[r2SCAN] PbCdF4 (P4/mmm, tetragonal), at a pressure of 10 GPa: average electron effective mass = 0.46 m_e
[PBEsol] Zr2WSi2 (P4/mbm, tetragonal), +0.8% (001) biaxial strain: reflectance (589 nm) = 49.97 %, real refractive index (589 nm) = 3.528, imaginary part of the refractive index at 589 nm = 2.776, real refractive index (193 nm) = 2.377, imaginary part of the refractive index at 193 nm = 2.451
[PBEsol] In3Cu2Co2Sb3 (P3m1, trigonal): lowest zone-centre optic mode frequency (negative when imaginary) = 51.60 cm⁻¹
[HSE06] AmBr3 (P63/m, hexagonal): net magnetic moment μ = 1.50 μ_B/atom
[r2SCAN] MgIn2S4 (I422), at 4 GPa: optical absorption threshold at 10 per micron = 3.137 eV, reflectance (589 nm) = 23.79 %, real refractive index (589 nm) = 2.899, imaginary part of the refractive index at 589 nm = 0.109, real refractive index (193 nm) = 2.368, imaginary part of the refractive index at 193 nm = 1.887
[LDA] CdClI (P21/m), +3.6% uniaxial strain along [001] (remark: doubtful): hole effective mass (harmonic mean over directions) = 0.681 m_e
[PBEsol0] chalcopyrite ZnGeAs2 (I-42d, tetragonal): theoretical direct band gap = 1.472 eV [measured: band gap 1.15 eV (chalcopyrite, at Γ)]
[SCAN+rVV10] GeBiS (C2/m): density of electronic states g(E) within roughly 0.2 eV on either side of the Fermi level = 0.163 states/eV per atom
[PBEsol] YbPdAs (P-62m, hexagonal) (remark: doubtful: two programs disagree under PBEsol): density of electronic states g(E) within roughly 0.2 eV on either side of the Fermi level = 0.484 states/eV per atom
[r2SCAN+D3(BJ)] AgC4P3 (Ima2, orthorhombic): unit-cell parameter a = 8.252 angstrom, lattice parameter b = 11.44 angstrom, length of lattice vector c = 6.763 angstrom, density ρ = 2.588 g/cm3, mean NN distance = 1.590 angstrom
[mBJ] wolframite-type FeNbO4, +2% (001) biaxial strain, out-of-plane dimension fixed: net magnetic moment μ = 0.83 μ_B/atom
[AM05] CdCuZn2O4 (P2/m): density of electronic states g(E) within roughly 0.2 eV on either side of the Fermi level = 0.459 states/eV per atom
[rev-vdW-DF2] SnSb2Te4 (R-3m, rhombohedral): average volume per atom = 32.6 Å³ per atom [measured: volume 31.94 Å³/atom (diffraction)]
[r2SCAN] BaZnO2 (P3121, trigonal): theoretical direct band gap = 2.874 eV
[HSE06] Cu2HgSiSe2Te2 (C2, monoclinic): theoretical energy band gap = 1.04 eV
[PBEsol+DMFT] Pt4RhCu5 (C2/m, monoclinic): largest paramagnetic-state d-shell local moment at long times = 0.220 μB, largest instantaneous d-shell magnetic moment = 1.230 μB, quasiparticle mass enhancement = 1.081